Simulation summary

- RbBaBi (P6<sub>3</sub>/mmc): DFT (PBEsol) shear modulus (Hill average) 14.01 GPa, Young's modulus (Hill average) 34.54 GPa, elastic constant C11 41.44 GPa, elastic constant C12 18.24 GPa, elastic constant C13 9.41 GPa, elastic constant C33 38.37 GPa
- Sr<sub>2</sub>CoCu (R3m): DFT-LDA theoretical band gap 0.0 eV
- YCuZnAl (R3m): PET-MAD-S 1.6 (machine-learned potential) lowest optical phonon at the zone centre (negative if imaginary) 123.7 cm⁻¹
- c-BN, applied [110]–[001] shear of +2.25%: HSE06 hybrid DFT lowest optical phonon at the zone centre (negative if imaginary) 1051 cm⁻¹
- Ga<sub>5</sub>AlN<sub>2</sub>P<sub>4</sub> (P3m1), (11-20) biaxial strain, ε = +1.6%: PET-OMat-S+D3(BJ) (machine-learned potential) energy relative to the unstrained cell 5.460 meV/atom, mean in-plane stress, positive in tension 3.104 GPa
- NiAu2Ag (Cm): PBEsol+DMFT theoretical band gap 0.0 eV
- CN<sub>6</sub>O (Pnma), P = 4 GPa: r2SCAN+D3(BJ) lowest optical phonon at the zone centre (negative if imaginary) 43.49 cm⁻¹
- B2 NiAl (Pm-3m): SevenNet-0 (machine-learned potential) (remark: without LO-TO splitting) highest zone-center phonon 219 cm⁻¹
- NaAg<sub>4</sub>Cl<sub>5</sub> (I4/mmm), under uniaxial strain of +1.5% in the [001] direction, other dimensions fixed: HISS+SOC theoretical smallest direct gap 4.636 eV, energy relative to the unstrained cell 0.881 meV/atom, uniaxial stress, positive in tension 0.828 GPa
- OsO<sub>4</sub> (I-42m), P = 4 GPa: r2SCAN+D3(BJ) (remark: without LO-TO splitting) highest zone-center phonon 1034 cm⁻¹
- Ge3Se2Te (P21/m): r2SCAN meta-GGA density 5.535 g/cm³, mean distance to the nearest neighbour 2.661 Å, lattice constant a 7.209 Å, lattice constant b 3.996 Å, β of the conventional cell 92.86 °, mean distance from the Ge site to its 6 nearest neighbours 2.948 Å
- ScNbO<sub>4</sub> (C2/c): PET-OMat-S (machine-learned potential) volume 11 Å³ per atom
- Mn<sub>2</sub>CoSn (F-43m), (111) biaxial strain, ε = -2%: HSE06 hybrid DFT volume 15 Å³ per atom
- W<sub>2</sub>TaSi<sub>2</sub>C<sub>5</sub> (P3m1): SevenNet-l3i5 (machine-learned potential) lowest optical phonon at the zone centre (negative if imaginary) 39.46 cm⁻¹
- SnPtS<sub>4</sub> (P3m1), 1/1 SL: r2SCAN+D3(BJ) hole mass (harmonic mean over directions) 1.189 m_e, highest zone-centre vibration of the computed cell 366.8 cm⁻¹
- beta-MgAgSb (P4/nmm): r2SCAN+rVV10 volume 22 Å³ per atom; vs measured: MgAgSb (I-4c2): volume = 22.27 Å³/atom (diffraction)
- HfZr2N3 (P-6m2), on the lattice of HfNb2N3: r2SCAN meta-GGA mean distance to the nearest neighbour 2.221 Å, mean distance from the Zr site to its 6 nearest neighbours 2.238 Å
- Li<sub>2</sub>H<sub>4</sub>O<sub>2</sub>BrI (Pmm2): DFT (PBEsol) elastic Debye temperature 274.4 K
- LiSb3O4Cl2 (Amm2), +2% biaxial strain in the (100) plane: PBE0 theoretical band gap 3.6 eV
- ZrTeS<sub>4</sub> (P2/m): r2SCAN+D3(BJ) density 4.054 g/cm³, mean distance to the nearest neighbour 2.586 Å, lattice constant a 5.825 Å, lattice constant b 3.721 Å, lattice constant c 6.558 Å, β of the conventional cell 90.51 °
- Ga<sub>2</sub>Te<sub>3</sub> (I4<sub>1</sub>md), (001) biaxial strain, ε = +1.5%: HISS theoretical smallest direct gap 2.143 eV
- CaMgAu2Al (I-4m2): r2SCAN+SOC density of states within about 0.2 eV of the Fermi level 0.461 states/eV per atom
- Nb<sub>6</sub>TeSe (Pm-3): WC theoretical band gap 0.0 eV
- MgBeGeSiAs<sub>4</sub> (I-4): SevenNet-0 (machine-learned potential) elastic constant C44 24.07 GPa, Poisson's ratio (Hill average) 0.353, longitudinal speed of sound in a polycrystal 4.699 km/s, transverse speed of sound in a polycrystal 2.236 km/s, elastic Debye temperature 266.4 K